Calculated properties

Calculations on PtOs$_2$Re$_2$ [No. 166] with r2SCAN yield a magnetic moment of 0.00 μ_B/atom. Calculations on TaS$_2$I$_2$(001) surface [No. 12] with HSE06, with the vacuum from r2SCAN+rVV10 yield an ionization energy (HSE06) of 5.62 eV and a hybrid-functional (HSE06) electron affinity at the most stable facet of 3.46 eV. Calculations on NdPaN2Se [Pnnm] with r2SCAN yield a shear modulus of elasticity of 63 GPa and an elastic modulus of 160 GPa. Calculations on NiAg$_2$O$_2$ [No. 12] with r2SCAN yield a crystal density of 8.52 g/cm3, an energy above the convex hull of competing phases of 35 meV/atom, a cohesive energy of 3.82 eV/atom and a Fermi-level density of states of 0.30 per eV per atom. With PBE, we obtain for Ir$_3$ThB$_2$(20$\bar{2}$1) surface [No. 191] a surface energy of 1.81 J m-2. With learned potential, on a structure that it relaxed and DFT didn't, we obtain for Pd$_2$LaP$_2$(001) surface [No. 139] a C adsorption energy from a machine-learned potential (structure relaxed with the same potential) of 3.39 eV, a ΔE$_{ads}$ of CH$_3$ (ML potential for both geometry optimisation and energy) of 1.04 eV and an adsorption energy difference E$_{ads}$(C) − E$_{ads}$(CH$_3$) from MLIP relaxations of 2.35 eV. With r2SCAN, we obtain for Sc$_2$Zn$_2$Cu$_5$S$_8$ [No. 6] a magnetic moment of 0.00 μ_B/atom. With HSE06, we obtain for Ga$_2$Mg$_3$S$_6$ [No. 146] a calculated direct band gap of 3.25 eV. With r2SCAN, we obtain for Cd$_2$Zr$_2$NaC [No. 164] a mean atomic volume of 20.8 Å³ per atom. With an estimate of Ce³⁺'s light (PBEsol ΔSCF and a learned potential's force constants, scaled to measurement), we obtain for YOCl (yttrium oxychloride) [No. 166] a predicted energy of the 5d–4f luminescence of Ce³⁺ of 2.92 eV. Calculations on the (0001) surface of Ba2Sr2Cu13 [R-3m] with PBE yield a surface energy of 0.12 J m-2. Calculations on WSe$_2$-based alloy (WS$_2$ fraction: 30%, dopant: Nb, doping level: 10^19.2/cm³, growth temp.: 650 °C, anion share: 0.7) with our DFT code (r2SCAN) (remark: in holes, at the solubility limit) yield a common logarithm of the doping limit per cubic centimetre of 20.67. With r2SCAN, we obtain for SnLaCsH(010) surface [No. 63] a surface energy of 0.05 J m-2. With r2SCAN+rVV10, we obtain for the (101) surface of CsPt2B2 [I4/mmm] a workfunction of 3.88 eV. Calculations on InCa$_6$SbO$_2$(110) surface [No. 225] with r2SCAN yield a surface energy of 0.90 J m-2. With r2SCAN, we obtain for AlRbP$_2$O$_6$Cl$_2$ [No. 164] a magnetic moment of 0.00 μ_B/atom. Calculations on TaCuF$_6$ [No. 149] with r2SCAN, with faces that a learned potential relaxed and DFT didn't yield an E$_{form}$ of a 5 nm particle from MLFF-relaxed slabs not re-relaxed in DFT of -2.887 eV/atom. Calculations on FeOCl-type zirconium nitride chloride(001) surface with band alignment in G0W0 (on r2SCAN's bands) yield a G0W0 ionization potential of the most stable surface of 7.49 eV and a G0W0 electron affinity of 4.31 eV. With r2SCAN+rVV10, we obtain for BeGa2As2I2 [P-421m] a mean atomic volume of 26.3 Å³ per atom. Calculations on a neutral $\mathrm{v_{Ge}}$ center in Al$_2$MgGe$_2$Se$_6$ [No. 121] (Ge-rich conditions) with r2SCAN+rVV10 yield an E$_{form}$ of 2.17 eV. Calculations on the (110) surface of Ti3Pt [Pm-3n] with r2SCAN+rVV10 yield a workfunction of 3.88 eV. Calculations on WS2 with 25% MoS2, doped with 10^20.62 cm⁻³ Nb, grown at 1000 °C with anion share 1 and 10^−4 bar of hydrogen, annealed at 675 °C with our DFT code (r2SCAN) (remark: hydrogen from H2 or its compound with the anion, whichever gives it the lower chemical potential; in holes, at the solubility limit) yield a common logarithm of the doping limit per cubic centimetre of 20.63. With PBEsol, we obtain for a GeSi region 0.65 µm thick with a doping level of 1 × 10¹⁵ cm⁻³ a formation enthalpy from the binaries of 14.4 meV/atom. With our DFT code (PBEsol), we obtain for Si: the Si(001) surface with 1 Cl and 2 Ge added, structure a812ce an energy relative to the initial configuration of -1.01 eV. Calculations on Sn$_2$VNb$_4$Si [No. 140] with PBEsol yield a formation energy from the elements of -0.39 eV/atom. With VASP (PBEsol with hybrid band edges), we obtain for GaSb:Zn (N_Zn = 10^20.1 cm⁻³, T$_{growth}$ = 500 °C, anion share = 0.7) (remark: in holes, at the solubility limit) a common logarithm of the doping limit per cubic centimetre of 20.20. Calculations on Bi$_2$Ag$_3$K$_3$ [No. 166] with r2SCAN+rVV10 yield a formation energy from the elements of -0.31 eV/atom. With r2SCAN, we obtain for PdMgLi(010) surface [No. 65] (another cut of the same face) a surface energy of 1.07 J m-2. With r2SCAN, we obtain for SnAc$_2$Te [No. 166] a crystal density of 7.29 g/cm3, an energy above the convex hull of competing phases of 11 meV/atom, a cohesive energy of 4.54 eV/atom and a Fermi-level density of states of 0.10 per eV per atom. With learned potential, on a structure that it relaxed and DFT didn't, we obtain for the (110) surface of Ni2TiAl [Fm-3m] a Cl adsorption energy from a machine-learned potential (structure relaxed with the same potential) of -2.30 eV, a ΔE$_{ads}$ of OH (ML potential for both geometry optimisation and energy) of -1.46 eV and an adsorption energy difference E$_{ads}$(Cl) − E$_{ads}$(OH) from MLIP relaxations of -0.84 eV. Calculations on a (101)-oriented surface of NiSb$_2$ (nickel diantimonide) [No. 58] (spin-unpolarized) with r2SCAN+rVV10 yield a surface energy of 0.83 J m-2. Calculations on trigonal PbCu2SiS4 [P3_121] with r2SCAN yield a mean atomic volume of 19.9 Å³ per atom.